DFT results

When tetragonal BeMg3N2O in P4/mmm is calculated with HSE06, the computed energy gap is 2.37 eV.
When tetragonal Y2ScAg intermetallic in P4mm is calculated with r²SCAN, the computed energy gap is 0.00 eV.
When monoclinic Br2CsFSn in P21/m is calculated with WC, the computed energy gap is 2.70 eV.
We ran r²SCAN on hexagonal AsGeLa2Pd2 in P-6m2 (at 1 GPa) and found that its computed energy gap is 0.00 eV.
We ran GGA-PBEsol on tetragonal ZrSn2 intermetallic in I4/mcm (on the lattice of NbSn2) and found that its computed energy gap is 0.00 eV.
When laitakarite (Bi4Se3) in R-3m (-3% uniaxial strain along [1-100]) is calculated with PBE0, the computed energy gap is 0.32 eV.
We ran B3LYP on orthorhombic Al2NP in Pmn21 (at 12 GPa) and found that its computed energy gap is 1.48 eV.
We ran r²SCAN on Ni2SiO4 in Fd-3m (+1.5% biaxial strain in the (111) plane) and found that its computed energy gap is 2.28 eV.
When tetragonal InTe is calculated with HISS, the computed energy gap is 0.45 eV. As measured, it has a band gap of 0.22 eV (polycrystal, optical absorption).
When orthorhombic barium zinc oxide (BaZnO2) in Cmcm (+3% biaxial strain in the (010) plane, other dimensions held) is calculated with N12-SX, the computed energy gap is 3.67 eV.
We ran SCAN+rVV10 on In3GaAs2NSb in Cm and found that its computed energy gap is 0.00 eV.
When 15R-SiC in R3m (at 10 GPa) is calculated with HSE06, the computed energy gap is 2.86 eV. Experimentally, SiC (15R, R3m) at ambient pressure has a band gap of 3.0 eV (indirect).
When tetragonal magnesium gallium sulfide (MgGa2S4) in P-42m is calculated with r²SCAN, the computed energy gap is 2.60 eV.
When Cd2Pb2SSe2Te in Amm2 is calculated with PBEsol+D3, the computed energy gap is 0.75 eV.
When trigonal La2Zn3 intermetallic in P-3m1 (on the lattice of Sr2Zn3) is calculated with mTASK, the computed energy gap is 0.00 eV.
We ran GFN1-xTB (tight binding) on hexagonal-diamond Ge in P63/mmc (+4.5% shear strain between [0001] and [11-20]) and found that its computed energy gap is 0.00 eV.
We ran rev-vdW-DF2 on monoclinic SeSn4Te7 in Cm (on the lattice of Mo4SeTe7) and found that its computed energy gap is 0.00 eV.
When orthorhombic cobalt tantalum silicide (Co2TaSi2) in Fmmm is calculated with HSE06, the computed energy gap is 0.00 eV.
When hexagonal sodium silver copper selenide (Na2AgCuSe2) in P-6m2 is calculated with WC, the computed energy gap is 0.00 eV.
We ran GGA-PBEsol on Mg4S5O3 in R3 and found that its computed energy gap is 1.91 eV.
We ran LDA on trigonal Al6AsP2Sb3 in P3m1 (+1.5% biaxial strain in the (11-20) plane) (remark: doubtful: the gap is so narrow that the bands may be crossed or inverted) and found that its computed energy gap is 0.12 eV.
When trigonal beryllium cadmium telluride (BeCd2Te3) in P3m1 is calculated with MS0, the computed energy gap is 1.38 eV.
When LiNaMoSe4 in I-4 is calculated with PBEsol0, the computed energy gap is 2.38 eV.
When cubic Pt7Zn intermetallic in Fm-3m is calculated with HSE06, the computed energy gap is 0.00 eV.
When RbNa2TaSe4 in I-42m (at 8 GPa) is calculated with LC-ωPBE+SOC, the computed energy gap is 7.20 eV.
We ran r²SCAN+SOC on SrRu2O6 in P-31m and found that its computed energy gap is 0.00 eV. Experimentally, SrRu2O6 (P-31m) has a band gap of 0.4 eV (single crystal, 10 K, Ru L3 RIXS).
We ran HSE06 on monoclinic niobium arsenide (NbAs2) in C2/m (+3% biaxial strain in the (100) plane) and found that its computed energy gap is 0.00 eV. In experiments on unstrained NbAs2 (C2/m), the band gap is 0 eV (a metal, no gap).
We ran r²SCAN on trigonal Ru3Cu2Ag intermetallic in P3m1 and found that its computed energy gap is 0.00 eV.
When orthorhombic Cd2InN4P in Pmn21 (on the lattice of Mg2InPN4) is calculated with DD-RSH-CAM, the computed energy gap is 2.57 eV.
When MgHgTe2 in I-42d (at 3 GPa) is calculated with AM05, the computed energy gap is 1.02 eV.
When Mg5GaSn in P4/mmm is calculated with GGA-PBEsol, the computed energy gap is 0.00 eV.
When orthorhombic hafnium scandium manganese germanide (HfSc2Mn3Ge3) in Amm2 is calculated with HSE06, the computed energy gap is 0.00 eV.